Calculated properties

Compound & Space group & System & Theory & Remark & Maximum zone-center phonon frequency (no LO-TO splitting) [cm-1] & experiment \\
\hline
TiMoN & R3m & on the lattice of TiMoC & DFT-PBEsol & without LO-TO splitting & 574 & - \\
hawleyite (cadmium sulfide) & - & ε_biax = +4.5% in the (001) plane, all other strains zero & DFT-PBEsol & without LO-TO splitting & 198 & CdS (F-43m): highest zone-centre phonon = 246 cm⁻¹ (film, 4.1 nm, 100 K, in situ resonant Raman) \\
cadmium telluride (CdTe) & - & external pressure of 4 GPa & DFT-PBEsol & without LO-TO splitting & 163 & CdTe (F-43m) at ambient pressure: highest zone-centre phonon = 141 cm⁻¹ (Raman scattering) \\
tetragonal HfV3N4 & P4/mmm & - & DFT-PBEsol & without LO-TO splitting & 671 & - \\
WC-type NbN & P-6m2 & -1% biaxial strain in the (11-20) plane & PET-OMAD-S (machine-learned potential) & without LO-TO splitting & 560 & - \\
hexagonal sodium antimonide & P63/mmc & - & DFT-PBEsol & without LO-TO splitting & 197 & - \\
tetragonal InAl2SbAs2 & I-4m2 & - & DFT-PBEsol & without LO-TO splitting & 351 & - \\
InAlP2 & P3m1 & - & r²SCAN+D4 & without LO-TO splitting & 424 & - \\